Within PBE, the LaGeSn(100) surface in I-4m2, #119 (4.3 Å thin film) is found to have a calculated bandgap energy of 0.00 eV.
Within r2SCAN, tin arsenide in I4/mmm, #139 is found to have a calculated bandgap energy of 0.00 eV.
Within LDA, La3ScO6 in R3, #146 is found to have a calculated bandgap energy of 3.90 eV.
A (110) thin film of zinc selenide (ca. 12 Å thick, outermost selenium exchanged for sulfur) was studied in HSE06@PBE, where its calculated bandgap energy equals 2.71 eV.
the WMoSi4(010) surface in Cmmm, #65 (11.7 Å thin film) was studied in r2SCAN+SOC, where its calculated bandgap energy equals 0.00 eV.
Within HSE06@PBE, MgCdHgZnS4 in P3 is found to have a calculated bandgap energy of 2.13 eV.
Within PBE, Cs3Rb3O2Br2 in Fmmm, #69 is found to have a calculated bandgap energy of 0.26 eV.
Ba3PbS2O10 in Cm, #8 was studied in PBE0@PBE, where its calculated bandgap energy equals 5.49 eV.
Within HSE06, an atomically thin sheet of CdI2-type hafnium disulfide (3-layer-thick film) is found to have a calculated bandgap energy of 1.91 eV. In the lab, HfS2 (P-3m1) shows a band gap of 2.06 eV (an indirect gap, at 20 K, by optical transmittance and thermoreflectance, on a single crystal).
Al2PAs in Cm, #8 was studied in PBEsol, where its calculated bandgap energy equals 1.28 eV.
Within PBE, the (11-20) surface of In2Ga2AlP5 in R3m (6.0 Å film) is found to have a calculated bandgap energy of 0.65 eV.
the PtZnGa2Al2(010) surface in R3m, #160 (8.4 Å thin film) was studied in PW91, where its calculated bandgap energy equals 0.00 eV.